{"formula": "NaCrVO5", "sg": "Pmn21", "xc": "PBE+U", "magnetic moment [μ_B/atom]": 0.00}
{"formula": "Tl-2201 (Tl₂Ba₂CuO₆)", "sg": "I4/mmm, tetragonal", "case": "biaxially strained by +1.5% in the (100) plane", "xc": "LDA", "average volume per atom [A^3/atom]": 15.4, "experimental value": "unstrained Tl2Ba2CuO6 (Cmce): volume = 15.87 Å³/atom (diffraction)"}
{"formula": "Ge₂CSe₆", "sg": "C222, orthorhombic", "case": "1.5 GPa", "xc": "PBE", "average volume per atom [A^3/atom]": 29.6}
{"formula": "MoSeTe", "case": "2D form, uniaxially strained in-plane by +2.4%, normal to a shortest lattice vector", "xc": "LDA", "CBM depth below vacuum [eV]": 4.27}
{"formula": "Nb₂W₃C₂N₃", "sg": "Pm, monoclinic", "case": "(010) biaxial strain, ε_∥ = +3%, ε_⊥ = 0", "xc": "LDA", "mean nearest-neighbour distance [angstrom]": 2.212, "minimum first-shell distance around N [angstrom]": 2.190, "largest N–ligand distance in the first coordination shell [angstrom]": 2.254}
{"formula": "PdNiAg₂", "sg": "Pmmm, orthorhombic", "xc": "PBEsol", "average volume per atom [A^3/atom]": 14.6}
{"formula": "W4S5Se3", "sg": "Pm", "case": "+0.5% biaxial strain in the (001) plane", "xc": "GFN1-xTB (tight binding)", "average volume per atom [A^3/atom]": 17.8}
{"formula": "BaCa2PbO", "sg": "P4/mmm", "xc": "WC", "computed band-gap energy [eV]": 0.00}
{"formula": "FeSi-type RuSi", "case": "biaxially strained by -2.25% in the (001) plane", "xc": "PBEsol", "average volume per atom [A^3/atom]": 12.7}
{"formula": "SrZrO₃", "sg": "Imma, orthorhombic", "case": "at the lattice parameters of SrRuO₃", "xc": "HSE06", "computed lowest direct band-gap energy E_dir [eV]": 5.506}
{"formula": "Al₄AsN₃", "sg": "Cm, monoclinic", "xc": "PET-MAD-S 1.6 (machine-learned potential)", "formation energy from the elements [eV per atom]": -1.00}
{"formula": "WNiSi", "sg": "Amm2, orthorhombic", "xc": "r2SCAN", "remark": "doubtful: it includes the strain energy of another functional's geometry", "formation energy from the elements [eV per atom]": -0.25}
{"formula": "2H-WSe₂", "xc": "PBE+D3(BJ)", "remark": "without LO-TO splitting", "highest phonon wavenumber at q = 0 (without LO–TO splitting) [cm-1]": 306, "experimental value": "highest zone-centre phonon = 310 cm⁻¹ (resonant Raman scattering)"}
{"formula": "Sr₂ZrSnO₆", "sg": "Amm2, orthorhombic", "xc": "PBEsol", "crystal density [g cm⁻³]": 5.794, "mean nearest-neighbour distance [angstrom]": 2.189, "cell length a [angstrom]": 8.155, "unit cell dimension b [angstrom]": 5.813, "c lattice constant [angstrom]": 5.817, "⟨d_NN⟩ (Sn site, 4-fold coordination) [angstrom]": 2.033}
{"formula": "Tl2Te5", "sg": "I4/m", "xc": "PBEsol", "stiffness matrix element C44 [GPa]": 6.12, "Poisson's ratio (Voigt–Reuss–Hill average)": 0.258, "polycrystalline P-wave velocity [km s⁻¹]": 2.126, "v_t (polycrystal) [km s⁻¹]": 1.215, "Debye temperature (elastic) [K]": 124.6}
{"formula": "defect chalcopyrite ZnGa₂Se₄", "xc": "GLLB-SC", "hole effective mass m_h* harmonically averaged over directions [mₑ]": 0.352}
{"formula": "GaBP₂", "sg": "P3m1, trigonal", "case": "biaxially strained by +1% in the (0001) plane", "xc": "PBE+D3", "computed lowest direct band-gap energy E_dir [eV]": 0.931}
{"formula": "zincblende AlN", "case": "biaxially strained by -0.8% in the (110) plane", "xc": "PBE", "ε(0)": 8.5, "experimental value": "AlN (F-43m): static permittivity = 8.07 (film, from the ellipsometric dielectric function)"}
{"formula": "GaAl₂AsSb₂", "sg": "Imm2, orthorhombic", "case": "1.5 GPa", "xc": "PBEsol", "computed band-gap energy [eV]": 0.52}
{"formula": "Mg₇S₄Se₃", "sg": "R3m, rhombohedral", "xc": "optB88-vdW", "hole effective mass m_h* harmonically averaged over directions [mₑ]": 0.795}
{"formula": "ScAlNb2O8", "sg": "C222", "case": "+1.2% biaxial strain in the (010) plane", "xc": "PET-OMat-S (machine-learned potential)", "average volume per atom [A^3/atom]": 12.9}
{"formula": "TaNbN₂", "sg": "Imm2, orthorhombic", "xc": "r2SCAN", "average volume per atom [A^3/atom]": 10.8}
{"formula": "FeS", "sg": "P4/nmm, tetragonal", "xc": "rev-vdW-DF2", "DOS within ~0.4 eV of E_F [states/eV per atom]": 0.684}
{"formula": "rutile ZnF₂", "case": "[001] axis strained uniaxially by +1.5%", "xc": "PBE", "cell length a [angstrom]": 4.764, "c lattice constant [angstrom]": 3.227, "crystal density [g cm⁻³]": 4.688, "mean nearest-neighbour distance [angstrom]": 2.050, "minimum first-shell distance around F [angstrom]": 2.050, "largest F–ligand distance in the first coordination shell [angstrom]": 2.084, "experimental value": "unstrained ZnF2 (P42/mnm): a = 4.703, c = 3.134 Å (296 K); unstrained ZnF2 (tetragonal, P42/mnm): density = 4.84 g/cm³"}